InSbSTe2, sheet, on the lattice of BiSbSTe2 by GGA-PBEsol (remark: doubtful) => calculated minimum direct band gap 0.776 eV
ordered Cs0.6K0.4Cl [P4/mmm, #123] by GGA-PBE => ΔH_f -1.9 eV per atom
SrCaZrTiO6 [F-43m] by GGA-PBEsol (remark: doubtful: it includes the strain energy of another functional's geometry) => ΔH_f -3.3 eV per atom
orthorhombic SrZrO3 [Pnma, #62] by GGA-PBEsol => cell volume per atom 14 A^3/atom [observed: volume = 13.79 Å³/atom (diffraction)]
SnSi4C3Ge2 [R3m] by rev-vdW-DF2 => cell volume per atom 15 A^3/atom
ordered Zr0.25Ti0.75O2 [Cm, #8], uniaxial strain ε = +3% along [100] by GGA-PBEsol => lattice parameter along the a axis 10.88 angstrom, cell parameter along the b axis 3.804 angstrom, lattice parameter c 7.602 angstrom, ρ 4.124 g cm⁻³, average nearest-neighbour interatomic distance 1.934 angstrom, d_min(O–first shell) 1.892 angstrom
Cs2LiLaI6 [Fm-3m, #225] by PBE+D3 => calculated minimum direct band gap 3.015 eV
InAlPSb [R3m] by RPBE+D3 => cell volume per atom 28 A^3/atom
Pb3ZrTi2O9 [P4mm, #99] by GGA-PBEsol (remark: doubtful: it relaxed to a cell whose proportions differ from the given one's by over 8%) => effective mass of electrons 0.81 mₑ
La2ScAlO6 [Pm, #6] by GGA-PBEsol => effective mass of electrons 0.63 mₑ
MoTe4Br, sheet, -1% uniaxial strain in its plane, at right angles to a shortest lattice vector by GGA-PBE => ionization energy 5.0 eV
In2BAs3 [P3m1] by r²SCAN => density of electronic states g(E) within roughly 0.2 eV on either side of the Fermi level 0.050 states/eV per atom
ScGaAl2N4 [Pm, #6], +4.5% (010) biaxial strain, out-of-plane dimension fixed by GGA-PBEsol => energy relative to the unstrained structure 56.61 meV atom⁻¹, ⟨σ_∥⟩ (tension positive) 15.98 GPa
hexagonal CdTe by LDA => compression modulus 45 GPa [observed: CdTe (zincblende, F-43m): bulk modulus = 42.4 GPa]
KHg [P-1, #2], under biaxial strain of +1.5% in the (001) plane by MACE-MPA-0 (machine-learned potential) => energy relative to the unstrained structure 0.799 meV atom⁻¹, ⟨σ_∥⟩ (tension positive) 0.209 GPa
Sc2YN3 [I4/mmm, #139] by PET-MAD-S 1.6 (machine-learned potential) => compression modulus 167 GPa
NbZrS2Te2 [P-6m2, #187] by LDA => ΔH_f -0.9 eV per atom
sinoite (Si2N2O), under uniaxial strain of +1% in the [001] direction, other dimensions fixed by HSE06@PBE => calculated minimum direct band gap 6.305 eV
TaVNb2O10 [Cm, #8], at 5 gigapascals by r²SCAN (remark: doubtful: the cells may differ in a second way, such as a distortion that only some of them made, so their differences needn't come from the stated change) => d_min(V–first shell) 1.700 angstrom, maximum distance from V to its first-shell neighbors 2.032 angstrom
rutile SnO2, under biaxial strain of +1% in the (110) plane by r²SCAN+SOC => energy relative to the unstrained structure 4.015 meV atom⁻¹, ⟨σ_∥⟩ (tension positive) 5.209 GPa
Na6AsPS4Se4 [P1, #1], under biaxial strain of +1% in the (001) plane by PBEsol+D3(BJ) => calculated minimum direct band gap 1.004 eV
La2CuP2Se [P-6m2, #187] by r²SCAN (remark: doubtful: it includes the strain energy of another functional's geometry) => ΔH_f -1.1 eV per atom
Mo2ZrN3 [P-6m2] by PET-MAD-S 1.6 (machine-learned potential) => cell volume per atom 11 A^3/atom
TiAl [Cmcm] by GGA-PBE => density of electronic states g(E) within roughly 0.2 eV on either side of the Fermi level 0.790 states/eV per atom, ⟨v_F⟩ 3.257 10⁵ m/s